Crystal, Space group, System, expt., Theory, Remark, Calculated band gap [eV]
B2 NiAl, Pm-3m, +2% uniaxial strain along [111], "unstrained NiAl (CsCl structure, Pm-3m): band gap = 0 eV (metallic, no gap)", PBE, -, 0.00
zinc blende ZnSe, No. 216, -, band gap = 2.7 eV (bulk), B3LYP, -, 2.53
Al3B5N8, No. 25, at 8 gigapascals, -, HSE06@PBE, -, 3.68
Li4SiGeO6, No. 8, under uniaxial strain of -2.4% in the [001] direction, -, GLLB-SC, -, 7.36
orthorhombic MgSiN2, Pna21, -, "band gap = 5.6 eV (wurtzite-type superstructure, orthorhombic, powder, X-ray absorption and emission spectroscopy)", HSE03, -, 5.27
CdZn2Te3 (cadmium zinc telluride), No. 20, "+2.25% biaxial strain parallel to (100), zero out-of-plane strain", -, HSE06@PBE, -, 1.51
Tl3BiF6 (thallium bismuth fluoride), No. 225, -, -, r2SCAN, -, 2.10
Ge2SbBiTe5, P3m1, -, -, HSEsol, doubtful: the gap is so narrow that the bands may be crossed or inverted, 0.08
Na2FBr, No. 59, -, -, PBEsol, -, 3.14
α-Zr2N2S, -, -, "Zr2N2S (P63/mmc): optical gap = 2.9 eV (film, nanostructure, 99 nm, ellipsometry)", r2SCAN, -, 0.90
Al5PAs3Sb, No. 8, -, -, r2SCAN, -, 1.27
zinc blende GaAs, No. 216, -, band gap = 1.35 eV (direct), vdW-DF-cx, -, 0.35
HfZr2TiSe8 (hafnium zirconium titanium selenide), No. 111, -, -, HSE06, -, 1.02
WSTe, P63mc, -, -, LDA, -, 0.46
HgZnS2 (mercury zinc sulfide), No. 160, -, -, r2SCAN+rVV10, -, 0.50
Cr3Hf2ZrN6, Amm2, +1.5% shear strain between [010] and [100], -, PBEsol, -, 0.00
intermetallic AgIn, No. 164, (0001) in-plane biaxial strain of +3%, -, r2SCAN+SOC, -, 0.00
Cd2SnMgO4 (cadmium tin magnesium oxide), No. 25, -, -, HSE06@PBE, -, 1.51
alpha-B, No. 166, "uniaxial [1-100] strain of +3%, laterally clamped", unstrained B (phase not stated): band gap = 1.55 eV (298 K), PBE0@PBE, -, 2.73
B2AsSb, No. 160, -, -, optB88-vdW, -, 0.79
L12 Fe3Ga, No. 221, under uniaxial strain of +1.5% in the [001] direction, -, PBEsol, -, 0.00
In2GaAlAs4 (indium gallium aluminum arsenide), No. 25, (010) in-plane biaxial strain of +3.6%, -, PBEsol, -, 0.00
Ti2N2O, No. 36, under uniaxial strain of -1% in the [100] direction, -, HSE03, -, 2.97
HfZrO4 (hafnium zirconium oxide), No. 7, -, -, PBEsol, -, 3.79
LiCaAlF6 (lithium calcium aluminum fluoride), No. 163, (0001) in-plane biaxial strain of -1.5%, unstrained LiCaAlF6 (P-31c): optical gap = 10.7 eV (optical absorption edge), HSE06@PBE, -, 10.26
CdZnSSe, R3m, +1% biaxial strain in the (0001) plane, "Cd0.5Zn0.5S0.5Se0.5 (wurtzite, P63mc): band gap = 2.43 eV (film, 300 K, optical transmission)", PBEsol, -, 0.60
InGaPSb, Cm, -, -, vdW-DF-cx, -, 0.00
CdZnO2 (cadmium zinc oxide), No. 160, -, -, HSE06, -, 1.23
CuCrAsI, No. 160, -, -, PBE, -, 0.00
Ga4PAs2Sb, No. 160, (0001) in-plane biaxial strain of +2%, -, PBEsol, -, 0.00
In3Ga3N4Sb2, No. 156, -, -, r2SCAN+rVV10, -, 0.00
InGaAl2N4 (indium gallium aluminum nitride), No. 8, -, -, vdW-DF2, -, 1.41